First-principles data

[DD-r2SCANH] Au2Al2Se3Te (space group No. 5), pressure: 4 GPa: computed Eg (direct) = 2.431 eV
[HSE06 hybrid DFT] Cu2CrO2 (space group No. 164) (remark: not the ground state): cell volume per atom = 11 A^3/atom
[PET-MAD-S 1.6 (machine-learned potential)] rock-salt ZnO (space group Fm-3m), -1.5% uniaxial strain along [001]: cell volume per atom = 10 A^3/atom; vs measured: unstrained ZnO (P63mc): volume = 11.90 Å³/atom (293 K, diffraction)
[PET-MAD-S 1.6 (machine-learned potential)] TiGeO4 (space group No. 119): cell volume per atom = 11 A^3/atom